First-principles data

Q: What does rev-vdW-DF2 give for HfSe2 (P63/mmc, #194)?
A: The volume is 25 Å3/atom.

Q: What does GFN1-xTB (tight binding) give for cubic GaAs?
A: The volume is 24 Å3/atom.
As measured, it has a volume of 22.59 Å³/atom (diffraction).

Task: estimate the PBEsol result for BaPI (Cc, #9) (+1.2% (100) biaxial strain).
Answer: volume 35 Å3/atom

Q: What does PET-OMat-S (machine-learned potential) give for GeSb2Te4 (I-4m2, #119) (at a pressure of 1 GPa)?
A: The volume is 32 Å3/atom.

Task: estimate the SevenNet-0+D3(BJ) (machine-learned potential) result for anatase TiO2 (I41/amd).
Answer: volume 12 Å3/atom
In the lab, TiO2 (I41/amd) shows a volume of 11.36 Å³/atom (diffraction).

Task: estimate the PBEsol result for Ni6PtFe (P4/mmm, #123) (-1.5% (001) biaxial strain).
Answer: volume 11 Å3/atom

Task: estimate the revPBE result for In4BaSi3 (P4/mmm, #123) (uniaxial [100] strain of +2.4%).
Answer: volume 27 Å3/atom

Q: What does PBEsol give for Sn8AuNi (C222, #21) (uniaxial [010] strain of -0.75%)?
A: The volume is 23 Å3/atom.

Q: What does r2SCAN give for VNb5Ta2N8 (P3m1, #156)?
A: The volume is 13 Å3/atom.

Task: estimate the LDA result for zinc-blende ZnSe.
Answer: volume 22 Å3/atom
Experimentally, it has a volume of 22.55 Å³/atom (diffraction).

Task: estimate the r²SCAN+D4 result for InGaN2 (P-4m2).
Answer: volume 13 Å3/atom

Task: estimate the MACE-MPA-0 (machine-learned potential) result for Y2Sc2InN5 (P1) (P1 order with 53% unlike pairs).
Answer: volume 13 Å3/atom

Task: estimate the rVV10 result for GeAs2S2Te2 (R3m) (at 1.5 GPa).
Answer: volume 24 Å3/atom

Task: estimate the PBEsol result for AlTa (R-3m, #166).
Answer: volume 17 Å3/atom

Q: What does PET-OMat-S (machine-learned potential) give for NiAs-type CrSb (P63/mmc, #194)?
A: The volume is 21 Å3/atom.
When CrSb (P63/mmc) is measured, the volume is 19.88 Å³/atom (diffraction).

Q: What does MACE-MPA-0 (machine-learned potential) give for Bi2MnCa (P4/nmm, #129) (remark: not the ground state)?
A: The volume is 28 Å3/atom.
Measurements on it find a volume of 28.05 Å³/atom (diffraction).

Q: What does CHGNet 0.3.0 (machine-learned potential) give for Nb5Ge3 (I4/mcm, #140) (-1.5% (110) biaxial strain)?
A: The volume is 17 Å3/atom.

Task: estimate the LDA result for Hf2Ta3N5 (Amm2, #38).
Answer: volume 11 Å3/atom

Task: estimate the revTPSS result for Ga2V (P6222, #180).
Answer: volume 14 Å3/atom

Q: What does r²SCAN+D3(BJ) give for W4S3Se4Te (P3m1, #156) (at a pressure of 2 GPa)?
A: The volume is 19 Å3/atom.

Q: What does r2SCAN give for Si4GeSn3 (P2, #3)?
A: The volume is 26 Å3/atom.

Task: estimate the MACE-MPA-0 (machine-learned potential) result for YSiGeNbS8 (I-4m2, #119).
Answer: volume 22 Å3/atom

Task: estimate the PBE result for NiTiSi4 (F222, #22) (at a pressure of 20 GPa).
Answer: volume 12 Å3/atom

Q: What does PBE give for NbZr2HfO8 (Pmm2, #25)?
A: The volume is 11 Å3/atom.

Task: estimate the r2SCAN result for Zn3HgS4 (Pm, #6) (+3% (010) biaxial strain).
Answer: volume 22 Å3/atom

Task: estimate the AM05 result for Co3Ti3GeSi2 (P-6, #174).
Answer: volume 13 Å3/atom

Task: estimate the MACE-MPA-0 (machine-learned potential) result for α-Si3N4 (-1.6% (0001) biaxial strain).
Answer: volume 10 Å3/atom
Measurements on unstrained Si3N4 (P31c) find a volume of 10.49 Å³/atom (diffraction).

Q: What does RPBE give for 4H-ZnS?
A: The volume is 21 Å3/atom.
In the lab, it shows a volume of 19.81 Å³/atom (4-layer polytype, diffraction).

Q: What does PBE give for Cr2MgO4 (Cmc21, #36) (uniaxial [001] strain of -0.5%)?
A: The volume is 10 Å3/atom.
Experiment gives unstrained Cr2MgO4 (Fd-3m) a volume of 10.33 Å³/atom (diffraction).

Task: estimate the PBE result for CuSrO2 (Cmcm, #63) (-0.5% (001) biaxial strain).
Answer: volume 15 Å3/atom

Task: estimate the r²SCAN+D3(BJ) result for Sn2GeSi (Pmm2, #25) (+1% (001) biaxial strain).
Answer: volume 28 Å3/atom

Task: estimate the PET-OMAD-S (machine-learned potential) result for AgGaSSe (Pc) (P1 order with 50% unlike pairs).
Answer: volume 23 Å3/atom